Simulation summary

HISS gives a two-dimensional structure of ZnMoO4 (zinc molybdate) (space group C2/c, No. 15) (1L) a calculated energy band gap of 5.2 eV. Experimentally, bulk ZnMoO4 (P2/c) has a band gap of 3.17 eV (powder, diffuse reflectance).

HSE06+D3(BJ) predicts that HfTe (space group P4/nmm, No. 129) has a calculated energy band gap of 0.0 eV.